DFT results

MgZnO2 (P4/nmm), -1.5% uniaxial strain along [100] by DFT-LDA => calculated band gap 2.13 eV; vs experimental value: MgZnO2 (alloy, P63mc): band gap = 4.5 eV (film)
Cd4SeTe3 (P-4m2) by PET-MAD-S 1.6 (machine-learned potential) => volume 33.6 Å³ per atom
TlVTe$_{3}$ (C222$_{1}$, #20) by MACE-MPA-0 (machine-learned potential) => heat of formation -0.27 eV atom⁻¹
Cd7S5Se2 (R3m) by Stillinger-Weber (force field) (remark: without LO-TO splitting) => highest Γ-point phonon frequency 377 cm^-1
CsScS$_{2}$ (P6$_{3}$/mmc, #194), under 1.5 GPa pressure by r2SCAN meta-GGA => calculated band gap 2.01 eV
Cu$_{2}$CdTiS$_{2}$Te$_{2}$ (Fmm2, #42), under 2 GPa pressure by r2SCAN meta-GGA => lowest zone-centre optic mode frequency (negative when imaginary) 44.42 cm^-1
CsRbO$_{2}$ (Imm2, #44) by MS-PBEl => heat of formation -0.99 eV atom⁻¹
YMnFeSi2 (I-4m2) by HSE06 hybrid DFT (remark: doubtful) => volume 16.9 Å³ per atom
InAlBP$_{3}$ (Cm, #8) by r2SCAN meta-GGA => hole conductivity effective mass (directional harmonic mean) 0.290 m0
Ir$_{4}$Cd$_{4}$AlB (C2/m, #12) by r2SCAN meta-GGA => volume 16.6 Å³ per atom
FeNi$_{7}$ (Fm$\bar{3}$m, #225) by EAM (force field) => volume 11.0 Å³ per atom
ZnHfF$_{6}$ (R$\bar{3}$, #148) by DFT (PBEsol) (remark: without LO-TO splitting) => highest Γ-point phonon frequency 660 cm^-1
LiAgGa$_{2}$Se$_{4}$ (I$\bar{4}$, #82) by r2SCAN meta-GGA (remark: without LO-TO splitting) => highest Γ-point phonon frequency 326 cm^-1
MnCoZn$_{4}$ (P4/mmm, #123), ε = -3% along [100], all other strain components zero by vdW-DF2 (remark: doubtful) => electron spin polarization in an energy window around E$_{F}$ -17.44 %
Na2AlGaTe4 (I-42m) by vdW-DF-C09 => calculated lowest direct band-gap energy E$_{dir}$ 0.596 eV
GaAlB$_{2}$Sb$_{4}$ (Cm, #8) by r2SCAN meta-GGA => calculated band gap 0.33 eV
Nb$_{6}$MoRh (Cmmm, #65) by HSE06 hybrid DFT => calculated band gap 0.00 eV
Ti$_{4}$RhAg (P4/mmm, #123) by DFT (PBEsol) => electronic density of states near the Fermi level (within about 0.2 eV) 0.594 states/eV per atom, G$_{H}$ 65.47 GPa, Hill-averaged Young's modulus 170.8 GPa, C$_{11}$ 245.4 GPa, C$_{12}$ 88.24 GPa, C$_{13}$ 119.5 GPa
Ag$_{3}$AuIn$_{8}$ (Pm$\bar{3}$m, #221) by r2SCAN meta-GGA => longitudinal wave velocity of the polycrystalline aggregate 3.040 km s⁻¹, polycrystalline transverse sound velocity 1.314 km s⁻¹, Debye temperature from elastic wave velocities 153.2 K
Li$_{2}$TaNbO$_{6}$ (Imm2, #44) by DFT (PBEsol) => effective mass of electrons 0.54 m0
HgSiAsH (P3m1, #156) by MS2 => calculated band gap 1.34 eV
La$_{4}$Sc (R$\bar{3}$m, #166), under 1 GPa pressure by PET-MAD-S 1.6 (machine-learned potential) => volume 32.7 Å³ per atom
NaAgF$_{6}$ (R$\bar{3}$, #148) by r2SCAN meta-GGA => static ε$_{r}$ 4.1
K$_{6}$O$_{2}$Te (P$\bar{3}$1m, #162) by DD-r2SCANH+SOC => calculated band gap 3.38 eV